Q: What does evGW@r2SCAN give for InSb₃S₂Te₄ [Pm] ((001) plane strained biaxially by +2%)?
A: The calculated direct band gap is 1.001 eV.

Q: What does RS-DDH give for Cs₆OSe₂ [P-3m1] (under 0.5 GPa)?
A: The calculated direct band gap is 3.498 eV.

Q: What does r²SCAN give for Zn₂WMoN₄ [P-6m2]?
A: The calculated direct band gap is 1.711 eV.

Task: estimate the evGW0@r2SCAN result for Ag4C4N4Te3S [Pm] (+3% biaxial strain in the (001) plane).
Answer: calculated direct band gap 3.063 eV and median of the energy distribution of optical transitions 6.884 eV

Q: What does QSGW give for Ca₂ScSbO₆ [Fm-3m]?
A: The calculated direct band gap is 6.961 eV.

Task: estimate the DD-r2SCANH result for KInSe₂ [I-42d].
Answer: calculated direct band gap 2.953 eV
In experiments on KInSe2 (C2/c), the band gap is 2.71 eV (film, UV/visible spectroscopy).

Q: What does evGW0@r2SCAN give for MgSiN₂ (magnesium silicon nitride) [Cm] (at the lattice parameters of MgGeN₂)?
A: The calculated direct band gap is 4.094 eV.
Measurements on MgSiN2 (Pna21) find a smallest direct gap of 6.35 eV (film, optical transmittance).

Task: estimate the HSE06 result for Hf₃ZrNi₄Ga₂Sb₂ [C2] (+2.4% uniaxial strain parallel to [001]).
Answer: calculated direct band gap 0.555 eV, E_strain 6.473 meV/atom and σ (uniaxial, tension positive) 4.974 GPa

Task: estimate the DD-r2SCANH result for CH₄N₂Se [Pmc2₁] (under 3 GPa).
Answer: calculated direct band gap 4.910 eV

Task: estimate the PBEsol result for PbZn₄S₃Se₂ [Imm2].
Answer: calculated direct band gap 1.498 eV

Q: What does HSE06+D3(BJ) give for C₁₆H₁₀HgN₄O₂ [P-1] (under 4.5 GPa)?
A: The calculated direct band gap is 2.189 eV.

Task: estimate the rev-vdW-DF2 result for Al₂TeS₄ [C2/m] (at the lattice parameters of In₂TeS₄).
Answer: calculated direct band gap 1.425 eV

Task: estimate the GW (G0W0@r2SCAN) result for Cd₂Zn₃Se₃Te₂ [R3m] (under 1.5 GPa).
Answer: calculated direct band gap 1.037 eV

Task: estimate the evGW0@PBEsol result for monoclinic aluminium niobate (+1.5% uniaxial strain parallel to [010]).
Answer: calculated direct band gap 6.396 eV

Task: estimate the r2SCANh result for SrB₂PbO₆ [R-3] ((0001) plane strained biaxially by -1.5%).
Answer: calculated direct band gap 4.282 eV

Task: estimate the HSE06+D3 result for B₂S₂O₉ [C2] (+1.5% (001) biaxial strain, out-of-plane dimension fixed).
Answer: calculated direct band gap 9.385 eV, harmonic average of the effective mass of holes over crystal directions 2.741 m0, E_strain 2.074 meV/atom and average in-plane stress (σxx + σyy)/2 (tensile > 0) 2.637 GPa

Q: What does HSE06 give for low-temperature monoclinic barium bismuth oxide [P2₁/c] ((001) plane strained biaxially by +1%)?
A: The calculated direct band gap is 1.748 eV.

Q: What does HSE06 give for orthorhombic calcium titanium oxide [Pnma]?
A: The calculated direct band gap is 3.892 eV.
Experiment gives it a smallest direct gap of 3.5 eV (orthorhombic perovskite, Gamma-Gamma, approximate).

Q: What does HSE06 give for double perovskite NaLa₂TaO₆ ((001) plane strained biaxially by -1%)?
A: The calculated direct band gap is 5.897 eV, the E_strain is 1.975 meV/atom and the average in-plane stress (σxx + σyy)/2 (tensile > 0) is -2.121 GPa.

Task: estimate the PBEsol result for KFeSe₂ [C2/c].
Answer: calculated direct band gap 0.491 eV

Task: estimate the GW (G0W0@PBE) result for LaYAl2O6 [R32].
Answer: calculated direct band gap 6.942 eV

Task: estimate the HSE06+D3 result for CH₄N₂Te [P2₁/c].
Answer: calculated direct band gap 4.258 eV

Q: What does mBEEF give for CClN [Pmmn] (under 1.5 GPa)?
A: The calculated direct band gap is 6.612 eV.

Q: What does HSE06 give for Cs₂CuAuCl₂Br₄ [I4/mmm] (-1% uniaxial strain parallel to [100])?
A: The calculated direct band gap is 1.318 eV, the E_strain is 0.131 meV/atom and the σ (uniaxial, tension positive) is -0.087 GPa.